formula & symmetry & expt. & theory & mean atomic volume at room temperature from a machine-learned force field with lattice vibrations [Å3/atom] \\
\hline
ZrNb$_{3}$C$_{4}$ & R$\bar{3}$m & - & a learned potential, at 300 K with vibrations, on a structure that the potential relaxed and DFT didn't & 11.54 \\
zirconium orthogermanate & I4$_{1}$/a & volume = 10.41 Å³/atom (diffraction) & a learned potential, at 300 K with vibrations, on a structure that the potential relaxed and DFT didn't & 10.38 \\
Be$_{2}$TeSe & I$\bar{4}$2d & - & a learned potential, at 300 K with vibrations, on a structure that the potential relaxed and DFT didn't & 19.49 \\
CuZn2GaTe4 & I-42m & - & a learned potential, at 300 K with vibrations, on a structure that the potential relaxed and DFT didn't & 27.73 \\
Hf$_{7}$TiO$_{16}$ & P1 & - & a learned potential, at 300 K with vibrations, on a structure that the potential relaxed and DFT didn't & 10.98 \\
ScAlCO & R$\bar{3}$m & volume = 11.55 Å³/atom (293 K, diffraction) & a learned potential, at 300 K with vibrations, on a structure that the potential relaxed and DFT didn't & 11.62 \\
zircon (ZrSiO$_{4}$) & - & volume = 10.95 Å³/atom (diffraction) & a learned potential, at 300 K with vibrations, on a structure that the potential relaxed and DFT didn't & 10.87 \\
D022 TaNi$_{3}$ & I4/mmm & volume = 12.26 Å³/atom (diffraction) & a learned potential, at 300 K with vibrations, on a structure that the potential relaxed and DFT didn't & 12.19 \\
Mg(BF$_{4}$)F & C2/c & - & a learned potential, at 300 K with vibrations, on a structure that the potential relaxed and DFT didn't & 11.81 \\